{"formula": "KAg3Se2", "sg": "C2/m", "xc": "DFT-r2SCAN", "length of lattice vector a [Å]": 16.54, "unit-cell parameter b [Å]": 4.369, "c lattice constant [Å]": 8.866, "density [g cm⁻³]": 5.960, "average nearest-neighbor distance [Å]": 2.751, "lattice angle β of the conventional cell [deg]": 115.1, "lab value": "a = 16.61, b = 4.384, c = 8.759 Å (crystal structure determination, on the paper's own axes)"}